Calculated properties

crystal & space group & system & functional & remark & result & experiment \\
\hline
monoclinic Ge1 In2 O7 Si1 & Cm & - & LDA & doubtful: it includes the strain energy of another functional's geometry & E_form -2.22 eV per atom & - \\
trigonal magnesium cadmium zinc oxide MgCd₃Zn₄O₈ & P3m1 & - & PBEsol & - & harmonic mean of the directional hole effective masses 0.308 m_0; mixing enthalpy with respect to P3m1 CdZnO₂ and P3m1 MgZnO₂ -0.759 meV per atom & - \\
orthorhombic Fe-Co-Pd-Ni compound Fe₃CoPdNi (010) & Amm2 & thickness t = 7.1 Å & r2SCAN+rVV10 & - & near-Fermi-level density of states (DOS, window half-width ≈ 0.2 eV) 0.828 states/eV per atom; spin polarization near the Fermi level -65.72 %; largest single-site spin moment (m_max) 3.139 μ_B & - \\
rhombohedral C3 N1 Ti4 & R3̄m & - & BLYP & - & near-Fermi-level density of states (DOS, window half-width ≈ 0.4 eV) 0.218 states/eV per atom & - \\
AlCo & P-6m2 & Ru substituting for Co, 1 in 18 & PBEsol & - & near-Fermi-level density of states (DOS, window half-width ≈ 0.4 eV) 0.739 states/eV per atom; spin polarization near the Fermi level -13.85 %; largest single-site spin moment (m_max) 0.745 μ_B & - \\
trigonal Al1 B2 P2 Sb1 (112̄0) & P3m1 & thickness t = 7.2 Å & PBE+D3(BJ) & doubtful: it includes the strain energy of another functional's geometry & surface energy σ 1.07 J/m2 & - \\
BaPtSi3 & I4mm & Sr substituting for Ba, 1 in 5 & PBEsol & - & energy of substitution -0.09 eV & - \\
emplectite CuBiS₂ & - & - & r2SCAN & - & average volume per atom 22.0 Å^3/atom & volume 21.85 Å³/atom (diffraction) \\
orthorhombic Pt-Ni-Zn compound PtNiZn₂ (110) & Pmmm & thickness t = 10.7 Å & PBEsol & - & mean nearest-neighbor separation 2.514 angstrom; height difference between the highest and lowest nuclei in the film 8.756 angstrom; minimum interatomic distance 2.428 angstrom & - \\
monoclinic Al3 In1 N2 P2 & Pm & - & PET-MAD-S 1.6 (machine-learned potential) & - & E_form -0.68 eV per atom & - \\
tetragonal barium calcium zirconium oxide BaCa₃Zr₄O₁₂ & P4̄2m & - & r2SCAN & - & E_form -3.58 eV per atom & - \\
rutile RhO₂ & - & - & AM05 & - & near-Fermi-level density of states (DOS, window half-width ≈ 0.4 eV) 0.562 states/eV per atom & - \\
cubic cesium sodium scandium fluoride Cs₂NaScF₆ (110) & Fm3̄m & thickness t = 9.1 Å & rSCAN & - & conduction band minimum below the vacuum level 1.34 eV & - \\
tetragonal Mn-Fe-Ni compound MnFeNi (100) & I4mm & thickness t = 3.6 Å & PBEsol & - & net magnetic moment μ 2.25 μB per atom & - \\
monoclinic ordered Ge₀.₃₇₅Si₀.₆₂₅ & Cm & magnesium substituting for silicon (Mg_Si) (site 3 of 5), 1 in every 20 substituted & LDA & - & unit-cell edge length a 14.58 angstrom; lattice parameter b 3.863 angstrom; unit-cell edge length c 6.687 angstrom; average distance from the impurity site to the 4 nearest atoms 2.545 angstrom; volume change per atom 1.420 % & - \\
monoclinic As1 P1 S4 Sb4 (010) & Cm & thickness t = 5.9 Å & PBEsol & - & conduction band minimum below the vacuum level 4.67 eV & - \\
pyrite-type PtAs₂ & - & - & PBE & - & unit-cell edge length a 6.058 angstrom & a = 5.968 Å (pyrite, 298 K, X-ray diffraction) \\
scheelite-type ZrSiO₄ (001) & - & thickness t = 10.6 Å & LDA & - & VBM depth below vacuum 7.70 eV & - \\
w-BN (101̄0) & - & thickness t = 8.9 Å & revTPSS & - & VBM depth below vacuum 6.30 eV & - \\
trigonal ordered WS₁.₅Se₀.₅ & P3m1 & - & PBE0 & - & computed maximum gap around the Fermi energy 2.149 eV; computed electronic gap between occupied and empty levels 2.149 eV & - \\
RuCo2 & P-3m1 & (0001) surface, 12.2 Å film & PBEsol & not the ground state & mean nearest-neighbor separation 2.473 angstrom; height difference between the highest and lowest nuclei in the film 10.18 angstrom; minimum interatomic distance 2.418 angstrom & - \\
tetragonal Li-Ag-Sn compound Li₂AgSn₂ (001) & I4₁/amd & thickness t = 14.9 Å & PBEsol & - & surface energy σ 1.09 J/m2 & - \\
Ge1 S1 Se1 & - & 2D sheet & revPBE+D3 & doubtful & conduction band minimum below the vacuum level 5.71 eV & - \\
hexagonal-diamond Ge & - & neutral oxygen in an interstitial position (Oᵢ), 36-atom supercell, referenced to the pure elements & optB86b-vdW & doubtful: it includes the strain energy of another functional's geometry & defect formation energy -1.26 eV & - \\